* CrB (Cmcm): revPBE+D3 lattice constant a 2.882 angstrom, lattice parameter b 7.746 angstrom, c-axis length 2.879 angstrom; vs measured: a = 2.967, b = 7.853, c = 2.927 Å (polycrystal, X-ray diffraction, on the paper's own axes)